DFT results

Formula & Symmetry & Functional & Result & experiment \\
\hline
LiBaBi & Pnma & r²SCAN+rVV10 & net magnetic moment 0.00 μB per atom & - \\
Y3LiSiS7 & No. 173 & r²SCAN+rVV10 & static dielectric constant 15.7 & - \\
Pb2GaTaO6 & R3 & r2SCAN meta-GGA & mean electron effective mass 0.35 electron masses & - \\
Ti3Ba2O8 & No. 100 & r2SCAN meta-GGA & volume 16.6 Å³ per atom & - \\
AlPt7 & No. 123 & DFT (PBEsol) & resistivity at 300 K 21.6 μΩ cm & - \\
NaLiZn2Bi2 & P-3m1 & r2SCAN meta-GGA & volume 24.3 Å³ per atom & - \\
TaC & No. 194 & DFT (PBEsol) & resistivity at 300 K 22.5 μΩ cm & TaC (Fm-3m): resistivity = 25 μΩ cm (298 K) \\
Cu2SrSi2 & No. 139 & r2SCAN meta-GGA & highest vibration at Γ, without the longitudinal shift 331 cm⁻¹; lowest optical vibration 93 cm⁻¹; root-mean-square frequency of the vibrations 204 cm⁻¹ & - \\
Sn7Ni6Li2 & No. 156 & r2SCAN meta-GGA & formation energy -0.19 eV per atom & - \\
SnRbBr3 & No. 74 & r²SCAN+rVV10 & volume 36.8 Å³ per atom & - \\
HgAg6S7 & No. 146 & r2SCAN meta-GGA & formation energy -0.04 eV per atom & - \\
LaIrSi3 & I4mm & DFT-LDA & net magnetic moment 0.00 μB per atom & - \\
Ga2S3 & No. 59 & r2SCAN meta-GGA & electronic permittivity 5.02 & Ga2S3 (γ, F-43m): electronic permittivity = 5.8 (298 K, infrared reflectivity) \\
RaTe3 & P-421m & r²SCAN+rVV10 & density 6.86 g/cm³; energy above competing phases -33 meV/atom; cohesive energy 3.35 eV/atom & - \\
LaBa2AsO6 & No. 225 & r²SCAN, of the electrons alone, at long wavelengths & refractive index 2.048; birefringence 0.000 & - \\
AlReSi & No. 129 & r2SCAN meta-GGA & density 9.89 g/cm³; cohesive energy 5.79 eV/atom & - \\
MoKO3F & No. 11 & HSE06 hybrid DFT & static dielectric constant 14.0 & - \\
KNaAu & Pnma & r2SCAN meta-GGA & volume 30.8 Å³ per atom & - \\
AlGaSe3 & No. 9 & r²SCAN+rVV10 & hole mass in the heaviest direction 8.14 mₑ; holes' distance to the next band at their edge 0.22 eV; electrons' least distance to the next band, among the states near their edge 0.57 eV; holes' least distance to the next band, among the states near their edge 0.13 eV & - \\
Ga2Ni6B & No. 225 & r2SCAN meta-GGA & volume 10.7 Å³ per atom & - \\
TlNa3K2O4 & No. 58 & r2SCAN meta-GGA & net magnetic moment 0.00 μB per atom & - \\
ScLu3Sb2 & No. 115 & DFT (PBEsol) & volume 24.5 Å³ per atom & - \\
BiMgBaH & No. 156 & r2SCAN meta-GGA & net magnetic moment 0.00 μB per atom & - \\
Bi2O3 & No. 114 & r²SCAN+rVV10 & static dielectric constant 35.6 & Bi2O3 (P21/c): static permittivity = 18.2 (298 K, at 2 MHz) \\
NaIOF2 & No. 63 & r2SCAN meta-GGA & density 3.85 g/cm³; energy above competing phases 135 meV/atom; cohesive energy 2.95 eV/atom & - \\
Ni2ScSi2 & No. 139 & r2SCAN meta-GGA & formation energy -0.81 eV per atom & - \\
Rb3As & No. 194 & r2SCAN meta-GGA & density 3.20 g/cm³; energy above competing phases -74 meV/atom; cohesive energy 1.68 eV/atom & - \\
RhScGe2 & No. 55 & r2SCAN meta-GGA & density 7.42 g/cm³; energy above competing phases -2 meV/atom; cohesive energy 5.10 eV/atom; states at Fermi level 0.34 per eV per atom & - \\
ZnFeRbAs2 & No. 119 & HSE06 hybrid DFT & volume 24.5 Å³ per atom & - \\
stannite-type SnMnCu2Se4 & - & r2SCAN meta-GGA & formation energy -0.49 eV per atom & - \\
Mg2Ca & No. 227 & phonons alone in r²SCAN, at 300 K & mean free path of electrons at 300 K in r2SCAN 16.0 nm & - \\
InAgTe2 & No. 26 & HSE06 hybrid DFT & volume 34.3 Å³ per atom & InAgTe2 (I-42d): volume = 33.02 Å³/atom (diffraction) \\